First-principles data

- hcp Hf [P63/mmc], at 1 GPa: r2SCAN computed Eg 0.0 eV [measured: Hf (hcp, P63/mmc) at ambient pressure: band gap = 0 eV (a metal, no gap)]
- 2H-SiC [P63mc], +1% biaxial strain in the (0001) plane: PBEsol+D3(BJ) E_strain 3.859 meV per atom, ⟨σ∥⟩ (tension positive) 5.893 GPa
- hexagonal close-packed lead: PBEsol volume 30 Å^3/atom [measured: volume = 29.31 Å³/atom (diffraction)]
- B2PSb [R3m, #160]: GW (G₀W₀@PBE) computed smallest direct gap 2.188 eV
- TiSiC2 [R3m], +2% uniaxial strain along [1-100]: PBEsol aggregate compressional wave velocity VP 8.755 km s⁻¹, transverse acoustic velocity vT in polycrystalline form 4.361 km s⁻¹, Debye temperature from elastic constants 641.7 K
- L10 PdCd: SevenNet-l3i5 (machine-learned potential) volume 18 Å^3/atom [measured: volume = 16.64 Å³/atom (diffraction)]
- alpha-Sn [Fd-3m], at 2 GPa: PBEsol volume 33 Å^3/atom [measured: Sn (Fd-3m) at ambient pressure: volume = 34.19 Å³/atom (diffraction)]
- lead metaantimonate [P-31m, #162], (0001) biaxial strain, ε = +1%: PBEsol (remark: without LO-TO splitting) highest optical phonon frequency at Γ 628 cm-1
- Ni2RuGa3 [P-3m1, #164]: LDA N(E) within ~0.4 eV of EF 0.554 states/eV per atom
- cubic aluminum antimonide, P = 0.5 GPa: PBEsol lattice parameter along the a axis 6.137 Å, density 4.275 g cm⁻³, average distance from each atom to its closest neighbor 2.657 Å, minimum distance from Al to its nearest neighbors 2.657 Å, maximum first-shell Al–neighbour separation r_max 2.657 Å, volume strain εV -0.897 % [measured: AlSb (cubic, F-43m) at ambient pressure: density = 4.26 g/cm³ (298 K); AlSb (sphalerite, F-43m) at ambient pressure: a = 6.136 Å (298 K)]
- wurtzite MgSe [P63mc], at 6 GPa: PET-OMat-S (machine-learned potential) volume 24 Å^3/atom
- In2AlAs3 [I-4m2, #119]: PET-OMAD-S (machine-learned potential) (remark: without LO-TO splitting) highest optical phonon frequency at Γ 338 cm-1
- NaPCO [R3m]: SevenNet-l3i5 (machine-learned potential) min. optical phonon freq. at Γ (imag. as negative) -78.27 cm-1
- ordered Ga0.5Al0.5P [P3m1, #156], (0001) biaxial strain, ε = -1%: PBEsol+D3 volume 20 Å^3/atom
- CuAl3 [P4/mmm, #123]: PBE volume 15 Å^3/atom
- L12 LiAl3: PET-OMAD-S (machine-learned potential) bulk modulus B0 60 GPa
- AlVC2 [R-3m, #166]: PW91 volume 9 Å^3/atom
- ScAlN2 [R3m], -0.5% uniaxial strain along [1-100]: PBE computed Eg 3.0 eV
- cubic aluminum phosphide: PBE+D3 hole conductivity effective mass (directional harmonic mean) 0.352 m_0
- YSc2GaN4 [Cmmm, #65]: PET-OMAD-S+D3(BJ) (machine-learned potential) volume 11 Å^3/atom
- Hf3BPb [Pm-3m, #221]: LDA volume 18 Å^3/atom
- Ag2In3 [P-3m1, #164], lattice fixed to that of Pd2In3: PBEsol average distance from each atom to its closest neighbor 2.705 Å, avg. NN distance at the Ag site (11 neighbors) 2.880 Å
- clausthalite (lead selenide), +4.5% uniaxial deformation along [001], cell otherwise fixed: LDA E_strain 21.41 meV per atom, uniaxial normal stress (compression negative) 5.134 GPa
- WTaCuAl5 [P4/mmm, #123]: r2SCAN stiffness matrix element C33 312.0 GPa, stiffness matrix element C44 113.4 GPa, Voigt-Reuss-Hill Poisson ratio ν_VRH 0.236, aggregate compressional wave velocity VP 6.088 km s⁻¹, transverse acoustic velocity vT in polycrystalline form 3.580 km s⁻¹, Debye temperature from elastic constants 479.8 K